{"compound": "GeZrO4", "space_group": "Pc, monoclinic", "system": "on the lattice of HfZrO4", "method": "PBEsol", "effective mass of electrons [m₀]": 0.95}
{"compound": "In2PAs", "space_group": "R3m, rhombohedral", "method": "PBE+D3(BJ)", "cell volume per atom [Å³/atom]": 27}
{"compound": "AlGa2P3", "space_group": "Cm, monoclinic", "method": "GFN1-xTB (tight binding)", "cell volume per atom [Å³/atom]": 22}
{"compound": "TiPb3O6", "space_group": "P4/mmm", "method": "rSCAN", "calculated band gap [eV]": 0.6}
{"compound": "Cd2TeSe", "space_group": "P4mm, tetragonal", "method": "rVV10", "cell volume per atom [Å³/atom]": 28}
{"compound": "TiHf3C4", "space_group": "Cmmm, orthorhombic", "method": "r²SCAN", "remark": "doubtful: it includes the strain energy of another functional's geometry", "ΔHf [eV atom⁻¹]": -1.1}
{"compound": "GeSi2O6", "space_group": "C222", "system": "-1% biaxial strain in the (100) plane", "method": "PBEsol", "unit-cell parameter a [Å]": 5.224, "lattice parameter b [Å]": 8.993, "c lattice constant [Å]": 5.638, "density [g cm⁻³]": 2.819, "mean nearest-neighbour distance [Å]": 1.638, "strain perpendicular to the (100) plane [%]": 0.999}
{"compound": "In2PdLi", "space_group": "Fm-3m, cubic", "method": "r²SCAN", "remark": "without LO-TO splitting", "highest phonon wavenumber at q = 0 (without LO–TO splitting) [1/cm]": 311}
{"compound": "ZnCd3", "space_group": "Pm-3m, cubic", "method": "PET-OMat-S (machine-learned potential)", "cell volume per atom [Å³/atom]": 21}
{"compound": "ZrSc2BaO6", "space_group": "P4/mmm, tetragonal", "method": "rigid-ion Morse (force field)", "remark": "without LO-TO splitting", "highest phonon wavenumber at q = 0 (without LO–TO splitting) [1/cm]": 977}
{"compound": "NiCo11Mo2Ta2", "space_group": "Amm2, orthorhombic", "system": "-0.75% biaxial strain in the (001) plane", "method": "PBEsol", "DOS within ~0.4 eV of EF [states/eV per atom]": 0.897, "spin polarization near EF [%]": -6.20, "maximum spin magnetic moment on a single atom [μ_B]": 0.303, "strain energy per atom [meV per atom]": 2.183, "half-trace of the in-plane stress tensor (compression negative) [GPa]": -3.942}
{"compound": "B2 TaRu", "space_group": "Pm-3m", "expt.": "volume 16.19 Å³/atom (diffraction)", "method": "r²SCAN", "cell volume per atom [Å³/atom]": 16}
{"compound": "TiPbO3", "system": "freestanding sheet", "method": "PET-OMAD-S (machine-learned potential)", "remark": "doubtful", "average in-plane Young's modulus Y2D [N/m]": 83.93}
{"compound": "Al3Ag2Ni", "space_group": "P4/mmm, tetragonal", "system": "+1.5% biaxial strain in the (001) plane, other dimensions held", "method": "RPBE", "DOS within ~0.2 eV of EF [states/eV per atom]": 0.297}
{"compound": "Al3InC3", "space_group": "P-6m2, hexagonal", "system": "on the lattice of InGa3C3", "method": "PW91", "DOS within ~0.2 eV of EF [states/eV per atom]": 0.305}
{"compound": "In2PSb", "space_group": "R3m, rhombohedral", "system": "+2% biaxial strain in the (0001) plane, other dimensions held", "method": "r²SCAN", "DOS within ~0.2 eV of EF [states/eV per atom]": 0.037}